Calculated properties

formula & symmetry & system & method & calculated band gap [eV] & experiment \\
\hline
TiGeCSi & P3m1, no. 156 & (11-20) slab, 7.3 Å film & DFT (PBEsol) & 0.37 & - \\
Au & - & (001) slab, 6.2 Å film & rSCAN & 0.00 & bulk Au (Fm-3m): band gap = 0 eV (a metal, no gap) \\
Hg2SeTe & Pmc21, no. 26 & (110) slab, 11.6 Å film & HSEsol & 0.92 & - \\
Ba3NAs & Pm-3m, no. 221 & - & hybrid DFT (HSE06) & 0.71 & - \\
cesium platinum bromide (Cs2PtBr6) & - & slab model of the (110) surface, about 8 Å thick, with H for the outermost Br & hybrid DFT (HSE06) & 3.70 & - \\
magnesium zinc cadmium oxide (Mg2Zn3Cd3O8) & Pm, no. 6 & - & HSE06@PBE & 2.10 & - \\
TiGeN2O & Cc, no. 9 & - & GW (G0W0 from PBE) & 4.36 & - \\
cesium chloride (CsCl) & - & slab model of the (001) surface, about 11 Å thick & DFT (PBE) & 4.61 & - \\
orthorhombic YAlO3 & - & (100) slab, 5.3 Å film & HSE06@PBE & 4.85 & - \\
indium gallium oxide (InGaO3) & P63/mmc, no. 194 & - & HSE06@PBE & 2.83 & InGaO3 (β-Ga2O3 type, C2/m): band gap = 3.3 eV (approximate) \\
magnesium manganese tin germanide (MgMn6Sn3Ge3) & P-6m2, no. 187 & - & DFT (PBEsol) & 0.00 & - \\
In2Te3 & R-3m & sheet, 1 layer & PBE+D3(BJ) & 0.00 & bulk In2Te3 (defect zincblende, F-43m): band gap = 1.12 eV \\